When unstrained Si3N4 (P31c) is measured, the optical gap is 5.6 eV (powder, diffuse reflectance edge).
Q: What does HSE06@PBE give for alpha-Si3N4 (space group P31c) (-1% uniaxial strain along [0001])?
A: The calculated E$_{gap}$ is 6.00 eV.

Task: estimate the LDA (VWN) result for RuIr (space group P$\bar{3}$m1).
Answer: calculated E$_{gap}$ 0.00 eV

Q: What does HSEsol give for Ba$_2$TiSnO$_6$ (space group Pmm2)?
A: The calculated E$_{gap}$ is 3.57 eV.

Task: estimate the PBE+D3(BJ) result for ordered WS$_{0.5}$Se$_{1.5}$ (space group P$\bar{3}$m1) (at 1.5 GPa).
Answer: calculated E$_{gap}$ 0.55 eV

Task: estimate the r²SCAN+D3(BJ) result for bismuth arsenide (space group P6$_3$/mmc).
Answer: calculated E$_{gap}$ 0.00 eV

Q: What does DFT (PBE) give for V2SeS (space group Pmmn) (+1.6% biaxial strain in the (010) plane, other dimensions held)?
A: The calculated E$_{gap}$ is 0.00 eV.

Task: estimate the r²SCAN+rVV10 result for Y$_4$Sb$_2$Te$_3$ (space group P$\bar{4}$3m) (at 8 GPa).
Answer: calculated E$_{gap}$ 0.00 eV

Q: What does HSE06@PBE give for a 2D sheet of GeSb$_2$Se$_2$Te$_2$ (remark: doubtful: the step to a band edge, which was taken from another method's bands, may not hold here)?
A: The calculated E$_{gap}$ is 0.30 eV.

Q: What does rSCAN give for Al4P2BiSb (space group Pmm2) (+1.2% uniaxial strain along [010])?
A: The calculated E$_{gap}$ is 0.52 eV.

Task: estimate the DFT (PBE) result for a 2D sheet of zirconium diselenide (on the lattice of SnSe2).
Answer: calculated E$_{gap}$ 0.78 eV

Task: estimate the PBE0@PBE result for LiBeAs (space group P4/nmm) (+2% uniaxial strain along [100]).
Answer: calculated E$_{gap}$ 2.11 eV

Task: estimate the r2SCAN meta-GGA result for Ni$_5$Cd$_4$Ga (space group P4/m) (on the lattice of Ni5Zn4Ga).
Answer: calculated E$_{gap}$ 0.00 eV

Task: estimate the HSE06@PBE result for LuAlHfO$_5$ (space group Amm2) (at 6 GPa).
Answer: calculated E$_{gap}$ 5.71 eV

Q: What does DFT (PBEsol) give for a 2D sheet of magnesium scandium selenide?
A: The calculated E$_{gap}$ is 1.44 eV.

Task: estimate the HSE06@PBE result for SnSiO4 (space group C2) (+3% biaxial strain in the (100) plane, other dimensions held).
Answer: calculated E$_{gap}$ 4.53 eV

Q: What does WC give for PtSTe (space group Cm)?
A: The calculated E$_{gap}$ is 0.00 eV.

Q: What does HSE06+D4 give for In4Al2P3Sb3 (space group Cm) (on the lattice of In4Al2P3As3)?
A: The calculated E$_{gap}$ is 1.06 eV.

In experiments on SiC (4H, P63mc) at ambient pressure, the band gap is 3.27 eV (indirect, exciton gap).
Q: What does HSE06 hybrid DFT give for 4H-silicon carbide (at 4 GPa)?
A: The calculated E$_{gap}$ is 3.20 eV.

Task: estimate the GW (G0W0@PBE) result for ordered W$_{0.5}$Mo$_{0.5}$Te$_2$ (space group P$\bar{6}$m2).
Answer: calculated E$_{gap}$ 1.03 eV

Q: What does RPBE give for a 2D sheet of ScInTe$_3$?
A: The calculated E$_{gap}$ is 0.54 eV.

Task: estimate the SCAN result for Cs$_2$AuBiBr$_6$ (space group P4/mmm).
Answer: calculated E$_{gap}$ 0.00 eV

As measured, AlSb (F-43m) has a band gap of 1.62 eV (300 K).
Task: estimate the GW (G0W0@PBE) result for AlSb (space group F-43m).
Answer: calculated E$_{gap}$ 1.64 eV

Task: estimate the HSE06@PBE result for ordered Mg$_{0.75}$Zn$_{0.25}$S (space group Pm$\bar{3}$m).
Answer: calculated E$_{gap}$ 1.03 eV

Q: What does HSE06 hybrid DFT give for MoSnS$_3$Se (space group Pm)?
A: The calculated E$_{gap}$ is 0.00 eV.